According to DFT (r2SCAN), D022 TaNi3 in #139 has a density of 12.35 g/cm³, an energy above competing phases of -73 meV/atom, a cohesive energy of 5.82 eV/atom and a states at Fermi level of 0.36 per eV per atom.
According to DFT (r2SCAN), Zr3Ti6SbO20 in #3 has a bulk modulus of 185 GPa.
At the DFT-PBEsol level, the (10-11) face of scandium niobium nitride (ScNbN2) in #194 shows a surface energy of 2.66 J/m2.
According to the study of doping limits (r2SCAN+rVV10, against HSE06's band edges), LaLuSe3 in Cmcm has a p-type doping limit above the valence-band top of -0.72 eV and a n-type doping limit below the conduction-band bottom of -1.40 eV.
At the hybrid DFT (HSE06) level, DyLuCu2O4 in P2/m (remark: 4f levels left out) shows a calculated band gap of 3.83 eV.
According to r2SCAN+D4, YGeTe in #164 has a volume of 29.0 Å³/atom.
At the DFT (r2SCAN) level, copper selenide (Cu2Se) in #96 shows a volume of 16.3 Å³/atom. As measured, Cu2Se (F-43m) has a volume of 16.60 Å³/atom (diffraction).
At the hybrid DFT (HSE06) level, Pb4ZnBeSi4O14 in #81 shows a calculated band gap of 4.28 eV.